Simulation summary

| Compound | Symmetry | Case | Theory | Calculated min. direct gap [eV] | expt. |
|---|---|---|---|---|---|
| cubic BaTiO3 | Pm-3m | - | DFT (r2SCAN) | 2.284 | band gap 3.41 eV (thermal gap from high-temperature equilibrium conductivity (above 600 C), conductivity minimum vs PO2) |
| LiCu3Al4O8 | C2, monoclinic | -0.5% (010) biaxial strain | DFT (PBEsol) | 1.458 | - |
| ordered Zn0.5Cd0.5S0.25Se0.25Te0.5 | Pmm2, orthorhombic | - | HSE06@PBE | 1.236 | - |
| Rb4GaVF12 | P-3m1, trigonal | uniaxially strained by +3% along [0001] | hybrid DFT (HSE06) | 2.885 | - |
| ZrSiC2 | P63mc, hexagonal | uniaxially strained by -2.25% along [0001] | DFT (PBEsol) | 0.907 | - |
| ordered Sn0.25Ge0.5Si0.25O2 | Pm, monoclinic | - | rSCAN | 2.447 | - |
| Ga2BAs3 | P3m1, trigonal | under 1.5 GPa pressure | hybrid DFT (HSE06) | 0.886 | - |
| hexagonal delafossite CuScO2 | - | keeping the CuInO2 lattice | hybrid DFT (HSE06) | 3.862 | unstrained CuScO2 (3-layer polytype, R-3m): optical gap 3.88 eV (powder, UV-vis absorption spectra) |
| chalcopyrite CuAlSe2 | - | keeping the CuGaSe2 lattice | PBEsol+D3(BJ) | 0.684 | unstrained CuAlSe2 (chalcopyrite, I-42d): band gap 2.67 eV (298 K) |
| WMoS2Te2 | - | sheet | DFT (PBE) | 1.517 | - |
| TaSbO5 | Cmcm, orthorhombic | - | hybrid DFT (HSE06) | 2.921 | - |
| ordered Rb0.5K0.5CaF3 | Fm-3m, cubic | uniaxially strained by +3% along [001] | r2SCAN+D4 | 7.099 | - |
| ordered GeS0.5Se0.5 | - | nanosheet, in-plane strain: +2%, biaxial | DFT (PBEsol) | 1.220 | - |
| ordered Mg0.5Zn0.5WO4 | P2, monoclinic | +1% [001] uniaxial strain, lateral dimensions fixed | DFT (PBEsol) | 3.122 | - |
| Cs2SeBr6 | Fm-3m, cubic | - | DFT (r2SCAN) | 2.360 | - |
| YIn2N3 | C2/c | -4.5% biaxial strain in the (001) plane, other dimensions held | PBE0@PBE | 3.232 | - |